First-principles data

PbMg₇S₆Se₂ in P3m1
functional: SevenNet-l3i5 (machine-learned potential)
ΔEf: -1.2 eV/atom

B2 PuS
functional: DFT-PBEsol
volume per atom: 19 A^3/atom
experiment: PuS (Fm-3m): volume 21.27 Å³/atom (diffraction)